Simulation summary

A sheet of MgSSeSn (ε_biax = +2.25% in plane) was studied in PBEsol, where its average nearest-neighbour interatomic distance equals 2.573 angstrom, its thickness t measured between outermost atomic centres equals 4.626 angstrom, its min. Se–1NN distance equals 2.766 angstrom and its maximum first-shell bond length around selenium equals 2.766 angstrom.

TaW5Mo (Fmm2) (-1.5% biaxial strain in the (001) plane) was studied in HSE06, where its V/N equals 15.7 A^3/atom.

C18H10Cl2 (No. 2) (under 2 GPa pressure) was studied in r²SCAN+rVV10 (remark: doubtful), where its electron effective mass m* equals 4.01 mₑ.

Within PBEsol, A-type terbium(III) oxide ((0001) in-plane biaxial strain of +1%) is found to have an out-of-plane strain ε_⊥ for the (0001) orientation of -1.197 %.

Within PET-OMat-S (machine-learned potential), Ni2AuZn (P4/mmm) (at 5 GPa) is found to have a V/N of 12.8 A^3/atom.

the Co-Cu compound Co3Cu5 (No. 25) was studied in r2SCAN, where its formation energy from the elements equals 0.08 eV per atom.

CoCu2GeTe4 (No. 121) was studied in r2SCAN (remark: not the ground state), where its formation energy from the elements equals -0.11 eV per atom.

Within SevenNet-0 (machine-learned potential), Ag2BaSe3SnTe (No. 1) is found to have a frequency of the lowest Γ-point optical mode (negative values denote imaginary frequencies) of 20.66 1/cm.

potassium hexachlorotantalate(IV) (K2TaCl6) (No. 225) was studied in r2SCAN, where its average DOS within approximately ±0.2 eV of the Fermi level equals 0.990 states/eV per atom.

Cl2NiOPt (No. 15) was studied in HSE06, where its calculated E_g equals 2.58 eV.

Within PBEsol, SmSF (P4/nmm) is found to have a V/N of 16.9 A^3/atom. As measured, it has a volume of 17.29 Å³/atom (diffraction).

Within r2SCAN, Hg3ZnS2Se2 (P3m1) (+0.5% uniaxial strain along [1-100]) is found to have a V/N of 26.2 A^3/atom.

Within PBEsol+DMFT, molybdenum diselenide (MoSe2) (No. 187) is found to have a largest screened d-shell local moment in the paramagnetic phase of 0.075 μB and a maximum equal-time d-shell moment of 1.748 μB.

Within r²SCAN+rVV10, the Ni-Sn-Bi compound NiSnBi (No. 166) is found to have a calculated E_g of 0.00 eV.

Within r2SCAN, Mg3IrO6 (R-3) (+1% biaxial strain in the (0001) plane) is found to have an a-axis lattice constant of 8.663 angstrom, a c of 10.03 angstrom, a mass per unit volume of 5.518 g/cc, an average nearest-neighbour interatomic distance of 1.959 angstrom, a min. Mg–1NN distance of 2.008 angstrom and a maximum first-shell bond length around magnesium of 2.198 angstrom.

the Pu-Ni compound Pu2Ni (No. 189) was studied in PBEsol (remark: not the ground state), where its formation energy from the elements equals -0.18 eV per atom.